Computed values

1. PtSe2O8 (C2/m, #12): r2SCAN+rVV10 cell volume per atom 14.8 Å3/atom
2. CaY3Al8 (R3m, #160), -3% (0001) biaxial strain: TASK D(E) averaged from about 0.4 eV below to about 0.4 eV above E_F 0.442 states/eV per atom
3. diindium trisulfide (R-3m, #166): HSE06+D3 density ρ 4.480 g/cm³, ⟨d_NN⟩ 2.563 angstrom, a-axis length 3.788 angstrom, unit cell dimension c 29.15 angstrom, average distance from the In site to its 6 nearest neighbors 2.660 angstrom [measured: In2S3 (I41/amd): density = 4.63 g/cm³]
4. MgCdRh8Zn4Sn2 (I4/mmm, #139): DFT (LDA) (remark: doubtful: it includes the strain energy of another functional's geometry) ΔH_f -0.44 eV/atom
5. diindium selenide (P-3m1, #164): WC incompressibility 35 GPa
6. Sr2Pt4Si3 (I-4m2, #119), -1% (100) biaxial strain: DFT-PBEsol cell volume per atom 18.9 Å3/atom
7. SnPSe (Pnna), -3% biaxial strain in the (001) plane, other dimensions held: r2SCAN+rVV10 hole effective mass m_h* harmonically averaged over directions 0.514 mₑ, E_strained − E_unstrained 15.60 meV atom⁻¹, mean in-plane stress σ_∥ (positive = tensile) -3.136 GPa
8. SrCd2As2 (P-3m1, #164), uniaxial [0001] strain of -0.8%: DFT (LDA) (remark: without LO-TO splitting) highest phonon wavenumber at q = 0 (without LO–TO splitting) 182 cm-1
9. Fe2CoNi (P4/mmm, #123), -4.5% (110) biaxial strain: DFT-PBEsol D(E) averaged from about 0.2 eV below to about 0.2 eV above E_F 1.047 states/eV per atom, average Fermi velocity 2.561 10⁵ m/s, spin polarisation of the electronic states near the Fermi level -68.46 %, largest local spin magnetic moment μ_spin 2.573 Bohr magnetons, mean in-plane stress σ_∥ (positive = tensile) -24.94 GPa
10. B4NP2As (Pmm2): rev-vdW-DF2 ΔH_f 0.20 eV/atom
11. SrMnBi2 (I-4m2, #119), under an applied pressure of 6 GPa: DFT-HSE06 cell volume per atom 27.0 Å3/atom [measured: SrMnBi2 (I4/mmm) at ambient pressure: volume = 30.32 Å³/atom (diffraction)]
12. fluorite-type platinum dialuminide: SCAN D(E) averaged from about 0.2 eV below to about 0.2 eV above E_F 0.372 states/eV per atom, average Fermi velocity 10.46 10⁵ m/s
13. TaF3Br (C2/m, #12): r2SCAN+D3(BJ) density ρ 5.394 g/cm³, ⟨d_NN⟩ 2.052 angstrom, a-axis length 10.93 angstrom, lattice parameter b 6.275 angstrom, unit cell dimension c 7.833 angstrom, angle between the a and c axes of the conventional cell 133.2 deg
14. NbPt2Al3 (P4/mmm, #123): SCAN ΔH_f -0.94 eV/atom
15. CoPd2RuGe8 (C2, #5): DFT-PBEsol ΔH_f -0.26 eV/atom
16. Mg6S3SeTe2 (Cm, #8): PET-OMat-S (machine-learned potential) lowest ω_opt(Γ) (< 0 if imaginary) 38.83 cm-1
17. MgAl2Se4 (Ima2, #46), Ima2 site ordering: DFT-r2SCAN configurational energy (P-42m ordering taken as zero) 31.04 meV atom⁻¹
18. Sn2Cu5S7 (C2), -1.2% biaxial strain in the (100) plane: DFT-r2SCAN D(E) averaged from about 0.4 eV below to about 0.4 eV above E_F 0.366 states/eV per atom, E_strained − E_unstrained 1.814 meV atom⁻¹, mean in-plane stress σ_∥ (positive = tensile) -1.143 GPa
19. CoPt2Cu3 (Pmmm), +1.5% biaxial strain in the (001) plane: EAM (force field) E_strained − E_unstrained 4.120 meV atom⁻¹, mean in-plane stress σ_∥ (positive = tensile) 3.571 GPa
20. RbKMnF6 (F-43m, #216), parallel spin configuration: GW (G0W0@r2SCAN) computed E_g 7.53 eV
21. D022 TiAl3 (I4/mmm): DFT-HSE06 cell volume per atom 15.7 Å3/atom
22. ZrTa2W8 (C2/m, #12): DFT-r2SCAN Debye temperature from elastic constants 319.2 K
23. BiCrCl6 (C2, #5): DFT-HSE06 conduction-band effective mass 1.97 mₑ
24. HfRuRhIn (P-43m, #215): DFT-PBEsol incompressibility 203 GPa